DFT results

orthorhombic W3GeSi5 (space group Fmm2), aluminum atom occupying a silicon lattice site (AlSi) (next to 3 Ge, 2 Si and 5 W), substituted fraction x = 1/15
functional: PBEsol
lattice parameter a: 4.556 Å
cell parameter along the b axis: 13.67 Å
cell length c: 7.912 Å
average of the 10 shortest interatomic distances from the doping site: 2.651 Å
per-atom volume change ΔV/V_0: 0.555 %

NaCl-type thorium monosulphide
functional: r2SCAN
lattice parameter a: 5.724 Å
density: 9.353 g/cm^3
nearest-neighbor distance averaged over all atoms: 2.862 Å
shortest interatomic distance d_min: 2.862 Å
expt.: a = 5.682 Å (face-centred cubic), density 9.57 g/cm³ (NaCl type)

monoclinic Ge2STe (space group Cm)
functional: PBE
lattice parameter a: 7.469 Å
cell parameter along the b axis: 4.030 Å
cell length c: 6.891 Å

zinc-blende aluminum monophosphide
functional: PBEsol
lattice parameter a: 5.471 Å
density: 2.350 g/cm^3
nearest-neighbor distance averaged over all atoms: 2.369 Å
average distance d_avg from P to the 4 nearest atoms: 2.369 Å
expt.: a = 5.467 Å, density 2.4 g/cm³ (cubic, 300 K)

tetragonal Pb2Pd (space group I4/mcm)
functional: PBEsol
lattice parameter a: 6.870 Å
cell length c: 5.814 Å
density: 12.61 g/cm^3
nearest-neighbor distance averaged over all atoms: 2.939 Å
shortest interatomic distance d_min: 2.907 Å
expt.: a = 6.849, c = 5.833 Å (CuAl2 type, X-ray diffraction)

tetragonal InAlZnSe4 (space group I-4)
functional: r2SCAN
lattice parameter a: 5.592 Å
cell length c: 11.50 Å

Ta2W2Se5Te3 (space group P3m1)
functional: PBE+D3(BJ)
lattice parameter a: 3.407 Å
cell length c: 26.29 Å

orthorhombic NiIrSi2 (space group Pmn2_1)
functional: PBE
lattice parameter a: 3.477 Å
cell parameter along the b axis: 5.265 Å
cell length c: 5.915 Å

Al3GaN4 (space group P3m1), Si substituting for Ga (site 1 of 2), 25% Si
functional: PBE
lattice parameter a: 3.150 Å
cell length c: 20.23 Å
average of the 4 shortest interatomic distances from the doping site: 1.866 Å
per-atom volume change ΔV/V_0: -0.419 %

ZnGa2O4 (space group I41/amd)
functional: PBEsol
lattice parameter a: 5.906 Å
cell length c: 8.349 Å

monoclinic AlGa3As4 (space group Cm)
functional: PBE
lattice parameter a: 15.11 Å
cell parameter along the b axis: 4.065 Å
cell length c: 7.028 Å
density: 4.658 g/cm^3
nearest-neighbor distance averaged over all atoms: 2.489 Å
∠(a, c) of the conventional cell: 117.7 °

trigonal GeSi7 (space group P3m1), bismuth atom occupying a germanium lattice site (BiGe), substituted fraction x = 1/4
functional: r2SCAN
lattice parameter a: 3.889 Å
cell length c: 12.71 Å
average of the 4 shortest interatomic distances from the doping site: 2.620 Å
per-atom volume change ΔV/V_0: 1.997 %

orthorhombic CuNaSe (space group Cmme), antimony atom occupying a selenium lattice site (SbSe), +0.8% equibiaxial strain parallel to (110), Sb doping level 12.5%
functional: PBE
lattice parameter a: 5.845 Å
cell parameter along the b axis: 5.853 Å
cell length c: 6.953 Å
average of the 4 shortest interatomic distances from the doping site: 2.607 Å
per-atom volume change ΔV/V_0: 1.475 %

PtPdGeSi (space group P21/m)
functional: PBEsol
lattice parameter a: 5.616 Å
cell parameter along the b axis: 3.609 Å
cell length c: 6.078 Å

rhombohedral SnCd2GeO6 (space group R3), indium atom occupying a germanium lattice site (InGe), substituted fraction x = 1/4
functional: PBEsol
lattice parameter a: 5.459 Å
cell length c: 13.76 Å
average of the 6 shortest interatomic distances from the doping site: 2.122 Å
per-atom volume change ΔV/V_0: 3.852 %

vacancy-ordered double perovskite rubidium hexabromotellurate(IV)
functional: r2SCAN
lattice parameter a: 10.86 Å
expt.: a = 10.774 Å (synchrotron powder X-ray diffraction)

CuAu-type BiNa, germanium atom occupying a bismuth lattice site (GeBi), dopant: Ge, 25%
functional: PBE
lattice parameter a: 3.455 Å
cell length c: 4.750 Å
average of the 12 shortest interatomic distances from the doping site: 3.441 Å
per-atom volume change ΔV/V_0: -2.706 %

monoclinic Na4B2O5 (space group C2/c)
functional: PBE
lattice parameter a: 10.70 Å
cell parameter along the b axis: 8.069 Å
cell length c: 6.410 Å
density: 2.474 g/cm^3
nearest-neighbor distance averaged over all atoms: 1.737 Å
∠(a, c) of the conventional cell: 110.0 °
expt.: a = 10.618, b = 8.015, c = 6.287 Å (on the paper's own axes)

triclinic In2AuSb2 (space group P-1)
functional: PBEsol
lattice parameter a: 6.498 Å
cell parameter along the b axis: 6.522 Å
cell length c: 6.556 Å

Al2NP (space group R3m), O substituting for N, 6.25% O
functional: PBE+D3(BJ)
lattice parameter a: 3.467 Å
cell length c: 17.29 Å
average of the 4 shortest interatomic distances from the doping site: 2.231 Å
per-atom volume change ΔV/V_0: 0.684 %

K2Na3Br5 (space group I4/mmm), Rb substituting for K, 1 in 10
functional: r2SCAN
lattice parameter a: 4.468 Å
cell length c: 30.91 Å
average of the 6 shortest interatomic distances from the doping site: 3.283 Å
per-atom volume change ΔV/V_0: 0.863 %

monoclinic PdTiZr2Si4 (space group Pm), gallium atom occupying a silicon lattice site (GaSi) (site 2 of 4), dopant: Ga, 6.25%
functional: r2SCAN
lattice parameter a: 5.034 Å
cell parameter along the b axis: 3.728 Å
cell length c: 7.181 Å
average of the 9 shortest interatomic distances from the doping site: 2.749 Å
per-atom volume change ΔV/V_0: 0.204 %

Ga3PAs2 (space group Cm), Cd substituting for Ga (site 3 of 4), 5.56% Cd
functional: r2SCAN
lattice parameter a: 6.892 Å
cell parameter along the b axis: 11.85 Å
cell length c: 6.906 Å
average of the 4 shortest interatomic distances from the doping site: 2.558 Å
per-atom volume change ΔV/V_0: 1.142 %

hexagonal GaAuMg (space group P-62m), indium atom occupying a gold lattice site (InAu) (next to 6 Ga and 3 Mg), dopant: In, 16.7%
functional: PBEsol
lattice parameter a: 7.336 Å
cell length c: 3.511 Å
average of the 9 shortest interatomic distances from the doping site: 2.859 Å
per-atom volume change ΔV/V_0: 4.462 %